Compound & Symmetry & System & Theory & Remark & Calculated smallest direct gap [eV] & measured \\
\hline
Bi3Sb5 & R3m, rhombohedral & - & r²SCAN+D4 & - & 0.170 & - \\
ScGa3O6 & P-3m1, trigonal & cell parameters taken from ScIn3O6 & DFT (LDA) & - & 0.646 & - \\
vacancy-ordered double perovskite Cs2TeCl6 & Fm-3m, cubic & - & DFT-PBEsol & - & 2.785 & - \\
Sn4SSe3 & Pm, monoclinic & - & GLLB-SC & - & 1.534 & Sn4SSe3 (alloy, Pnma): band gap 0.94 eV (300 K) \\
RbSnBr3 & Pm-3m, cubic & (111)-plane biaxial strain: -0.5% & PBE0 & - & 2.111 & - \\
Sr2ZrTiO6 & P4/mmm, tetragonal & - & r²SCAN+rVV10 & - & 2.561 & - \\
LiInO2 & P4/nmm, tetragonal & (001)-plane biaxial strain: +1.5% & HSE06@PBE & - & 2.716 & - \\
CaTiO3 & Pm-3m, cubic & cell parameters taken from SrTiO3 & DFT-HSE06 & - & 3.656 & unstrained CaTiO3 (orthorhombic perovskite, Pnma): smallest direct gap 3.5 eV (Gamma-Gamma, approximate) \\
alpha-BaSnP2O8 & - & -4.5% [010] uniaxial strain, lateral dimensions fixed & DFT-HSE06 & - & 5.906 & unstrained BaSnP2O8 (C2/m): optical gap 3.65 eV (UV absorption edge, UV-Vis absorption) \\
Ge4STeSe2 & Pm, monoclinic & biaxially strained by -1.5% in the (001) plane, cell otherwise fixed & PBE0@PBE & - & 1.810 & - \\
In4GaAl2P7 & R3m & +3% uniaxial strain along [11-20] & DFT (LDA) & - & 0.369 & - \\
Mo2S3Te & Imm2, orthorhombic & - & r²SCAN+rVV10 & - & 0.711 & - \\
SnO2 & P4_2/nmc, tetragonal & - & mBJ & - & 2.472 & SnO2 (P42/mnm): band gap 3.5 eV (approximate) \\
Na2CuLaCl6 & Fm-3m & at 2 GPa & DFT-PBEsol & - & 1.603 & - \\
8H-ZnS & P63mc & - & DFT-r2SCAN & - & 2.738 & band gap 3.83 eV (8H) \\
LiAsF6 & R-3, rhombohedral & (0001)-plane biaxial strain: +1.6% & DFT-r2SCAN & - & 6.526 & - \\
Sn3CdMgSe5 & Cm, monoclinic & - & HSE06@PBE & - & 1.021 & - \\
H2Se & P4_2nm, tetragonal & - & r²SCAN+D3(BJ) & - & 4.131 & - \\
TiMoS2Se2 & P3m1 & +4.5% biaxial strain in the (0001) plane, other dimensions held & GFN1-xTB (tight binding) & doubtful: it relaxed to a cell whose proportions differ from the given one's by over 8% & 0.495 & - \\
Na2PbO2 & C2/c, monoclinic & cell parameters taken from Ag2PbO2 & DFT-PBE & - & 1.758 & - \\
SnGeSc2Sb2S8 & C222, orthorhombic & - & HSEsol & doubtful: the step to a band edge, which was taken from another method's bands, may not hold here & 0.456 & - \\
wurtzite CdSe & P6_3mc, hexagonal & - & HSE06@PBE & - & 1.455 & band gap 1.74 eV (300 K) \\
LiAlNCl & R3m, rhombohedral & - & DFT-r2SCAN & - & 5.036 & - \\
W2MoSi6 & C222, orthorhombic & (100)-plane biaxial strain: -2.4% & DFT-HSE06 & - & 1.039 & - \\
Cd2OFCl & Cmme, orthorhombic & - & HSE06@PBE & - & 2.346 & - \\
BaSrOS & R3m, rhombohedral & - & HSE06@PBE & - & 3.661 & - \\
CdZnSe2 & R3m, rhombohedral & biaxially strained by +3% in the (0001) plane, cell otherwise fixed & DFT-PBEsol & - & 0.536 & unstrained CdZnSe2 (alloy, F-43m): band gap 2.1 eV (experimental value quoted from Adachi's 2009 compilation) \\
GaAl2PAs2 & P3m1, trigonal & (0001)-plane biaxial strain: -1% & GW (G0W0@PBE) & - & 2.404 & - \\
La4Zr3O12 & R-3, rhombohedral & (10-10)-plane biaxial strain: +1.6% & PBE0@PBE & - & 6.693 & - \\
wurtzite MgTe & P63mc & - & DFT-HSE06 & - & 3.136 & band gap 3.49 eV (β, wurtzite, direct) \\
K2TaNbO6 & P4/mmm & - & DFT-PBE & - & 1.809 & - \\
MgZnSSe & P3m1, trigonal & - & DFT-PBEsol & - & 1.636 & - \\